Computed values

[AFQMC on the volume (with the RPA's size correction and r2SCAN+rVV10's curve)] F1 K3 Te1 in Pm-3m: auxiliary-field QMC bulk modulus B = 26 GPa, AFQMC equilibrium volume = 28.40 Å3/atom
[AFQMC on the volume (with the RPA's size correction and r2SCAN's curve)] alpha-B in R-3m: auxiliary-field QMC bulk modulus B = 213 GPa, AFQMC equilibrium volume = 7.22 Å3/atom [measured: volume = 7.32 Å³/atom (diffraction); B (phase not stated): bulk modulus = 182 GPa]